{"compound": "HgGa4P4Se", "space_group": "R3m", "method": "optB86b-vdW", "average electron effective mass [m0]": 0.07}
{"compound": "rhombohedral Zr₃Te₅Se", "space_group": "R3", "system": "lattice parameters set to Pt₃Te₅Se values", "method": "rVV10", "remark": "without LO-TO splitting", "maximum zone-center phonon frequency (no LO-TO splitting) [cm^-1]": 224}
{"compound": "monoclinic ZrMoSi₂", "space_group": "P2₁/m", "method": "PET-OMat-S (machine-learned potential)", "remark": "doubtful: it relaxed to a cell whose proportions differ from the given one's by over 8%", "cell volume per atom [A^3/atom]": 16}
{"compound": "Mn3Pt2", "space_group": "P4/mmm", "system": "+2% uniaxial strain along [100]", "method": "GGA-PBEsol", "remark": "not the ground state; doubtful; without LO-TO splitting", "maximum zone-center phonon frequency (no LO-TO splitting) [cm^-1]": 262}
{"compound": "tetragonal LaCoSi", "space_group": "P4/nmm", "method": "r²SCAN", "crystallographic density D_x [g/cm³]": 6.189, "average bond length from La to its 8 closest atoms [Å]": 3.049}
{"compound": "rhombohedral KHSe", "space_group": "R3m", "method": "HSE03", "calculated VBM–CBM gap [eV]": 3.5}
{"compound": "trigonal ordered WS₀.₂₅Se₁.₇₅", "space_group": "P3m1", "method": "DFT-LDA", "remark": "doubtful: it includes the strain energy of another functional's geometry", "ΔE_f [eV per atom]": -0.3}
{"compound": "tetragonal Ba₂CdWO₆", "space_group": "I4/m", "system": "pressurized to 4 GPa", "method": "GGA-PBEsol", "remark": "without LO-TO splitting", "maximum zone-center phonon frequency (no LO-TO splitting) [cm^-1]": 837, "measured": "Ba2CdWO6 (Fm-3m) at ambient pressure: highest zone-centre phonon = 845 cm⁻¹ (powder, Raman)"}
{"compound": "Rh3Cu6InSn2", "space_group": "C2/m", "method": "MACE-MPA-0 (machine-learned potential)", "ΔE_f [eV per atom]": -0.2}
{"compound": "triclinic SeS (selenium monosulfide)", "space_group": "P1", "system": "biaxially strained by -1.5% in the (010) plane", "method": "HSE06+D3", "calculated smallest valence-to-conduction band gap at the same k-point [eV]": 3.029, "strain energy [meV per atom]": 2.395, "mean in-plane stress (negative in compression) [GPa]": -0.834}
{"compound": "Ca3CuAl3Sn2", "space_group": "P-62m", "method": "PET-OMAD-S (machine-learned potential)", "Voigt–Reuss–Hill shear modulus [GPa]": 37.85, "polycrystalline Young's modulus (Hill) [GPa]": 92.25, "elastic stiffness c11 [GPa]": 96.97, "elastic stiffness c12 [GPa]": 29.47, "elastic stiffness c13 [GPa]": 37.20, "elastic stiffness c33 [GPa]": 90.19}
{"compound": "Al5AsSb4", "space_group": "Cm", "method": "SOGGA", "average electron effective mass [m0]": 0.38}
{"compound": "BaSrBiVO6", "space_group": "R3", "method": "GGA-PBEsol", "harmonic mean of the directional hole effective masses [m0]": 0.862}
{"compound": "tetragonal Si₄CGe₃", "space_group": "P4̄m2", "method": "MS2", "electronic density of states near the Fermi level (within about 0.2 eV) [states/eV per atom]": 0.023}
{"compound": "rhombohedral Mn₃Fe₅", "space_group": "R32", "method": "LAK", "net spin moment [μB per atom]": 3.1}
{"compound": "tetragonal TiCoAl₂", "space_group": "P4/mmm", "method": "DFT-LDA", "ΔE_f [eV per atom]": -0.4}
{"compound": "rhombohedral Mg₂CoZn₃", "space_group": "R3̄m", "method": "r2SCAN-L", "electronic density of states near the Fermi level (within about 0.4 eV) [states/eV per atom]": 0.474}
{"compound": "tetragonal MgNi₂Al", "space_group": "P4/mmm", "method": "GGA-PBEsol", "cell volume per atom [A^3/atom]": 13}
{"compound": "foordite (tin niobate)", "system": "biaxially strained by -3% in the (001) plane", "method": "r²SCAN", "remark": "without LO-TO splitting", "maximum zone-center phonon frequency (no LO-TO splitting) [cm^-1]": 912}
{"compound": "cubic AlSb (aluminium antimonide)", "space_group": "F4̄3m", "system": "pressurized to 1 GPa", "method": "DD-RSH-CAM", "calculated VBM–CBM gap [eV]": 1.7, "measured": "AlSb (sphalerite, F-43m) at ambient pressure: band gap = 1.6 eV (298 K)"}
{"compound": "Sc2SiGe", "space_group": "Amm2", "system": "+1.12% shear strain between [010] and [001]", "method": "DFT-LDA", "electronic density of states near the Fermi level (within about 0.2 eV) [states/eV per atom]": 0.531, "average Fermi velocity [10⁵ m/s]": 4.207}
{"compound": "rhombohedral ordered In₀.₄Ga₀.₆As₀.₆Sb₀.₄", "space_group": "R3m", "method": "r2SCAN+SOC", "cell volume per atom [A^3/atom]": 28}
{"compound": "monoclinic BaAg₂SiSe₃S", "space_group": "Cm", "method": "r2SCAN+D3(BJ)", "mixing enthalpy with respect to I4̄2m BaAg₂SiSe₄ and I4̄2m BaAg₂SiS₄ [meV per atom]": 3.803}
{"compound": "Mg2HfTiN4", "space_group": "P2/m", "method": "GGA-PBEsol", "harmonic mean of the directional hole effective masses [m0]": 0.421, "Voigt–Reuss–Hill shear modulus [GPa]": 150.6, "polycrystalline Young's modulus (Hill) [GPa]": 361.5, "Poisson's ratio from the Hill-averaged bulk and shear moduli": 0.200, "longitudinal wave speed c_L in a polycrystal [km/s]": 7.804, "polycrystalline transverse sound velocity [km/s]": 4.777}
{"compound": "tetragonal BaAgCuAs₂", "space_group": "I4̄m2", "method": "GGA-PBEsol", "ΔE_f [eV per atom]": -0.5}
{"compound": "CdZn3O4", "space_group": "P-43m", "method": "GGA-PBEsol", "lowest optical phonon frequency at Γ (imaginary shown as negative) [cm^-1]": 94.39, "mean phonon thermal conductivity κ_ph at a temperature of 300 K [W m-1 K-1]": 16.69, "directionally averaged lattice thermal conductivity at room temperature without isotope scattering [W m-1 K-1]": 17.87}
{"compound": "monoclinic Sr₃Ca₃CoCu₂Al₃", "space_group": "Cm", "system": "pressurized to 1 GPa", "method": "PET-OMat-S (machine-learned potential)", "remark": "without LO-TO splitting", "maximum zone-center phonon frequency (no LO-TO splitting) [cm^-1]": 310}
{"compound": "cubic Fr₂LaInI₆", "space_group": "Fm3̄m", "method": "r2SCAN+D3(BJ)-ATM", "ΔE_f [eV per atom]": -1.7}
{"compound": "tetragonal Ba₂AsCl", "space_group": "P4/mmm", "method": "r²SCAN", "lowest optical phonon frequency at Γ (imaginary shown as negative) [cm^-1]": 38.27}
{"compound": "Ruddlesden-Popper distrontium titanate", "space_group": "I4/mmm", "system": "biaxially strained by +1% in the (110) plane", "method": "PET-OMAD-S (machine-learned potential)", "lowest optical phonon frequency at Γ (imaginary shown as negative) [cm^-1]": 104.8, "mean phonon thermal conductivity κ_ph at a temperature of 300 K [W m-1 K-1]": 4.536, "lattice thermal conductivity perpendicular to the c axis at room temperature [W m-1 K-1]": 5.261, "phonon thermal conductivity along the c-axis at room temperature [W m-1 K-1]": 3.086, "directionally averaged lattice thermal conductivity at room temperature without isotope scattering [W m-1 K-1]": 4.547, "measured": "Sr2TiO4 (I4/mmm): thermal conductivity = 2.9 W/(m K) (film, 200 nm, along c, 295 K, time-domain thermoreflectance)"}
{"compound": "orthorhombic Hf₂TiV₆Mn₃", "space_group": "Immm", "method": "GGA-PBEsol", "longitudinal wave speed c_L in a polycrystal [km/s]": 5.408, "polycrystalline transverse sound velocity [km/s]": 2.475, "Debye characteristic temperature from elastic data [K]": 347.1}
{"compound": "orthorhombic ordered Ba₀.₅Ca₀.₅", "space_group": "Cmmm", "system": "lattice parameters set to BaSr values", "method": "MACE-MPA-0 (machine-learned potential)", "remark": "without LO-TO splitting", "maximum zone-center phonon frequency (no LO-TO splitting) [cm^-1]": 96}